{"compound": "chalcopyrite MgSiN2", "space_group": "I-42d, #122", "system": "uniaxial strain ε = +3% along [110]", "method": "r2SCAN meta-GGA", "strain energy [meV atom⁻¹]": 5.634, "tension-positive uniaxial stress [GPa]": 5.807}
{"compound": "Al1 As4 B1 Ga1 In1", "space_group": "Pm, #6", "method": "HSE06 hybrid DFT", "theoretical bandgap [eV]": 0.92}
{"compound": "B19 VPt", "method": "optB88-vdW", "mean atomic volume [Å³ per atom]": 14.3, "expt.": "VPt (P4/mmm): volume 14.08 Å³/atom (diffraction)"}
{"compound": "cobalt rhodium oxide CoRh3O8", "space_group": "R-3m, #166", "method": "vdW-DF-cx", "density of electronic states g(E) within roughly 0.4 eV on either side of the Fermi level [states/eV per atom]": 0.866, "spin polarization near E_F [%]": -12.74, "largest single-site spin moment (m_max) [μ_B]": 0.554}